Simulation summary

At the PBEsol level, orthorhombic perovskite bismuth indate(100) [Pna2$_1$, #33] (6.0 Å thin film) shows an electron affinity of 3.61 eV. According to PBEsol, a (110) film of VCoAs (around 8 Å in thickness, indices relative to the ordered structure's axes) has an electron affinity of 4.64 eV. According to WC, the (100) surface of SnS [I4/m] (5.5 Å film) has an electron affinity of 3.76 eV. Experiment gives SnS (orthorhombic (GeS-type, Pnma)) an electron affinity of 3.78 eV ((100) face, photoemission plus optical absorption). According to r²SCAN, the (111) surface of Rb2MnI6 [Fm-3m] (6.4 Å film) has an electron affinity of 5.55 eV. At the PBEsol level, trimagnesium dinitride(10-10) [P6$_3$/mmc, #194] (6.0 Å thin film) shows an electron affinity of 2.97 eV. At the HSE06 level, corundum-type divanadium trioxide(11-20) [R-3c, #167] (9.5 Å thin film) (remark: doubtful) shows an electron affinity of 4.18 eV. At the HSE06 level, Cd$_4$AsSe$_2$I(100) [I-42m, #121] (12.4 Å thin film) shows an electron affinity of 3.69 eV. At the r²SCAN level, the (110) surface of Pb3SnSe3Te [P4mm] (12.6 Å film) shows an electron affinity of 3.38 eV. According to WC, SrSbO$_2$Cl(010) [P2$_1$/m, #11] (12.5 Å thin film) has an electron affinity of 1.91 eV. At the LDA level, a sheet of Cu2SnCl6 [R3] (1 layer) shows an electron affinity of 5.31 eV. At the PBEsol level, a (0001) film of trigermanium tetranitride (approximately 8 Å thick, with P on the outermost N sites) shows an electron affinity of 4.79 eV. At the HSE06 level, a sheet of VPt$_3$S$_2$Se$_6$ shows an electron affinity of 4.83 eV. According to HISS, β-RbCrCl$_3$(100) (18.0 Å thin film) (remark: not the ground state) has an electron affinity of 1.58 eV. At the PBEsol+D3(BJ) level, a (11-20) film of SrHgO$_2$ (film thickness ~12 Å) shows an electron affinity of 2.38 eV. According to r²SCAN, the (010) surface of GaAl4P4As [Cm] (3.9 Å film) has an electron affinity of 3.64 eV. According to r2SCAN+D3(BJ), the (101) surface of CuAlSe2 [P42/m] (4.2 Å film) has an electron affinity of 3.55 eV. At the OFR2 level, PbSn$_2$S$_2$Se(100) [Cmc2$_1$, #36] (11.3 Å thin film) shows an electron affinity of 3.51 eV. According to PBEsol, AgBi$_2$S$_3$Cl(010) [P2$_1$/m, #11] (7.9 Å thin film) has an electron affinity of 4.27 eV. According to r2SCAN+D3(BJ), a sheet of Sn$_3$Pt$_2$S$_{10}$ [C2/m, #12] (1 layer thick) has an electron affinity of 4.67 eV. At the mTASK level, alpha-sodium monouranate(100) (14.2 Å thin film) shows an electron affinity of 3.24 eV. At the r2SCAN+D3(BJ) level, a sheet of ordered Hf$_{0.8}$Zr$_{0.2}$Se$_2$ [C2/m, #12] (1 layer thick) shows an electron affinity of 4.97 eV. At the rev-vdW-DF2 level, a sheet of Sn$_3$S$_4$Se$_2$ [C2/m, #12] (2-layer slab) shows an electron affinity of 5.51 eV. According to r2SCAN+rVV10, PbB$_2$Se$_4$(100) [I422, #97] (14.8 Å thin film) has an electron affinity of 3.80 eV. At the sX-LDA level, a sheet of InRhBr$_6$ [C2, #5] (1 layer thick) shows an electron affinity of 4.62 eV. According to HSE06+D3, a sheet of ordered SnSe$_{1.5}$Te$_{0.5}$ [Pm, #6] (1 layer thick) (remark: doubtful) has an electron affinity of 5.36 eV. At the HSE03 level, Mg$_2$CdZn$_2$Te$_5$(100) [I-4m2, #119] (8.9 Å thin film) shows an electron affinity of 3.34 eV. At the HISS+SOC level, La$_3$AuS$_6$(110) [P-1, #2] (7.1 Å thin film) shows an electron affinity of 4.06 eV. According to HSE06, the (100) surface of GaAl4PAs4 [Imm2] (8.0 Å film) has an electron affinity of 3.97 eV. According to HSE06, Pb-site Sn (Sn$_{\mathrm{Pb}}$) in a sheet of CaPb$_2$O$_2$Cl$_2$ (1 out of 10) (remark: doubtful) has an electron affinity of 2.86 eV. According to PBEsol, BaCu$_2$Te$_2$(010) [Pnma, #62] (6.6 Å thin film) has an electron affinity of 3.01 eV. At the EV93 level, the (100) surface of Cd3S2Te [Imm2] (6.4 Å film) shows an electron affinity of 3.37 eV. According to vdW-DF2, lanthanum orthotantalate(001) [I4$_1$/a, #88] (11.5 Å thin film) has an electron affinity of 2.97 eV.